DFT results

Task: estimate the PBE0 result for zinc blende cadmium selenide (uniaxial [110] strain of -1%).
Answer: calculated band gap 2.0 eV
Experiment gives unstrained CdSe (sphalerite, F-43m) a band gap of 1.7 eV (300 K, direct).

Q: What does RPBE give for Cu5 Pt1 (#123) (constrained to the NiCu₅ lattice)?
A: The density of states within about 0.2 eV of the Fermi level is 0.381 states/eV per atom.

Task: estimate the DFT (PBE) result for lithium oxide (#225).
Answer: volume 9 Å³ per atom
Experiment gives it a volume of 8.22 Å³/atom (diffraction).

Q: What does DFT (PBEsol) give for C2 N3 Nb4 Zr1 (#160) ((0001) biaxial strain, ε = +1.6%)?
A: The volume is 11 Å³ per atom.

Q: What does HSE06+D3(BJ) give for Al4 As1 Ga1 P4 (#160) (pressure: 8 GPa)?
A: The calculated band gap is 1.9 eV.

Q: What does rigid-ion Morse (force field) give for tausonite (strontium titanate) ((001) biaxial strain, ε = -1%)?
A: The energy relative to the unstrained cell is 1.999 meV/atom and the mean in-plane stress, positive in tension is -2.695 GPa.

Q: What does r2SCAN meta-GGA give for Li1 Ru1 Sc2 (#225)?
A: The density of states within about 0.2 eV of the Fermi level is 0.683 states/eV per atom and the mean Fermi velocity is 4.110 10⁵ m/s.

Task: estimate the PET-MAD-S 1.6 (machine-learned potential) result for Al1 Nb2 Ta1 W4 (#123).
Answer: lowest optical phonon at the zone centre (negative if imaginary) 119.3 cm⁻¹